Crystal  Symmetry  System  Method  Remark  Result  experiment
ordered Mg0.5Zn0.5GeO3  R3  -  LDA  -  hole mass (harmonic mean over directions) 2.039 m_e; shear modulus (Hill average) 88.41 GPa; Young's modulus (Hill average) 231.0 GPa; highest zone-centre vibration of the computed cell 710.6 cm⁻¹; energy of mixing from MgGeO3 and ZnGeO3 in the R-3 structure -3.680 meV/atom; Poisson's ratio (Hill average) 0.307  -
TiW2 intermetallic  Fd-3m  -  MACE-MPA-0 (machine-learned potential)  -  energy relative to the P-3m1 structure 148.0 meV/atom  -
Rh2CdZn3  Cmmm  -  PBEsol  without LO-TO splitting  top optical phonon 220 cm⁻¹  -
AlIn2LuSSe5  P1  -  r²SCAN  -  energy of formation -1.08 eV per atom  -
Fe2Co3Ni intermetallic  P4mm  -  SevenNet-0 (machine-learned potential)  without LO-TO splitting  top optical phonon 321 cm⁻¹  -
ordered CdSe0.25S0.5Te0.25  Pm  -  PBEsol  -  bulk modulus 53 GPa  -
C4CuGaN2P2  Cmm2  -  PET-OMAD-S (machine-learned potential)  -  energy of formation 0.77 eV per atom  -
lithium beryllium tin sulfide (Li2BeSnS4)  I-4  -  MACE-MPA-0 (machine-learned potential)  -  elastic constant C44 35.37 GPa; Poisson's ratio (Hill average) 0.280; longitudinal speed of sound in a polycrystal 5.100 km/s; transverse speed of sound in a polycrystal 2.818 km/s; elastic Debye temperature 344.8 K  -
tantalum niobium carbide (TaNb2C)  P63/mmc  -  optB88-vdW  -  computed band gap 0.00 eV  -
Al2GaGe2IrSc3  Amm2  -  LDA  -  density of states within about 0.2 eV of the Fermi level 0.278 states/eV per atom  -
Br4Cl2InRbSn  C2  -  r²SCAN  -  mean electron mass 0.98 electron masses  -
titanium palladium arsenide (TiPdAs)  P-62m  -  PBEsol  -  net moment 0.08 μB per atom  -
ordered HgSn0.5Si0.5P2  I-4  -  LDA  -  hole mass (harmonic mean over directions) 0.153 m_e  -
calcium thorium sulfide (Ca2ThS4)  Cmmm  uniaxial [001] strain of -4.5%, laterally clamped  LDA  -  energy relative to the unstrained cell 18.97 meV/atom; uniaxial stress, positive in tension -5.281 GPa  -
rubidium cadmium phosphide (RbCdP)  P4/nmm  using the KCdP cell parameters  HSE06  -  computed band gap 1.16 eV  -
barium vanadium nitride (BaVN3)  Cmcm  -  r²SCAN  without LO-TO splitting  top optical phonon 1151 cm⁻¹  -
Be3MgS2Te2  Amm2  -  PBEsol  -  bulk modulus 60 GPa  -
ordered Mg2Si0.5Ge0.5O4  P3m1  -  PBEsol  -  volume 10.8 Å³ per atom  -
K2RuO2Cl4  I4/mmm  -  r2SCAN+D3(BJ)  without LO-TO splitting  top optical phonon 909 cm⁻¹  -
ordered Hg0.75Cd0.25S0.5Se0.5  Cmm2  -  Stillinger-Weber (force field)  -  shear modulus (Hill average) 24.56 GPa; Young's modulus (Hill average) 64.67 GPa; Poisson's ratio (Hill average) 0.317; longitudinal speed of sound in a polycrystal 3.532 km/s; transverse speed of sound in a polycrystal 1.830 km/s; elastic Debye temperature 204.6 K  -
Ca3Hg2Ga intermetallic  P4/mmm  -  optB86b-vdW  -  computed band gap 0.00 eV  -
hafnium gallium nitride (Hf2GaN)  P63/mmc  -  PBEsol  -  elastic constant C33 274.3 GPa; elastic constant C44 122.5 GPa; Poisson's ratio (Hill average) 0.241; longitudinal speed of sound in a polycrystal 5.097 km/s; transverse speed of sound in a polycrystal 2.979 km/s; elastic Debye temperature 397.7 K  -
molybdenum chloride (MoCl6)  P-31m  at 1 GPa  r2SCAN+D3(BJ)  -  lowest optical phonon at the zone centre (negative if imaginary) 82.04 cm⁻¹  -
cesium gold bromide (Cs2AuBr)  P4/mmm  using the Cs2AuCl cell parameters  HSE06  -  lowest optical phonon at the zone centre (negative if imaginary) 42.04 cm⁻¹  -
Sc2RuNi intermetallic  P4/mmm  at 5 GPa  HSE06  -  lowest optical phonon at the zone centre (negative if imaginary) 152.2 cm⁻¹  -
vanadium indium nitride (V2InN)  P63/mmc  -  OFR2  -  density of states within about 0.2 eV of the Fermi level 0.760 states/eV per atom  -
lithium thallium zirconium fluoride (LiTlZrF6)  P312  -3% (0001) biaxial strain  r²SCAN  -  lowest optical phonon at the zone centre (negative if imaginary) 49.40 cm⁻¹; mean electronic relative permittivity 2.331; long-wavelength refractive index (mean over directions) 1.527; birefringence (extraordinary less ordinary index) 0.031  -
strontium ruthenium oxide (SrRu2O6)  P-31m  sheared by +2.25% between the [1-100] and [0001] axes  HSE06  doubtful: the cell isn't fully relaxed  energy relative to the unstrained cell 0.467 meV/atom; shear stress 0.411 GPa  -
2H-ScCuO2  P63/mmc  -  PBEsol  -  lattice constant a 3.207 Å; lattice constant c 11.32 Å; density 4.627 g/cm³; mean distance to the nearest neighbour 1.890 Å; mean distance from Sc to its 6 nearest neighbours 2.111 Å  a = 3.219, c = 11.404 Å (300 K, diffraction)
potassium barium arsenide (KBaAs)  F-43m  -  PBEsol+D3(BJ)  -  volume 36.5 Å³ per atom  -
SrRh3Sn2 intermetallic  P6mm  using the CaRh3Sn2 cell parameters  r²SCAN  -  mean distance to the nearest neighbour 2.731 Å; mean distance from the Sr site to its 6 nearest neighbours 3.196 Å  -
Ca2O7SY4  R3m  -  SevenNet-0 (machine-learned potential)  -  elastic constant C44 27.33 GPa; Poisson's ratio (Hill average) 0.349; longitudinal speed of sound in a polycrystal 5.997 km/s; transverse speed of sound in a polycrystal 2.890 km/s; elastic Debye temperature 375.2 K  -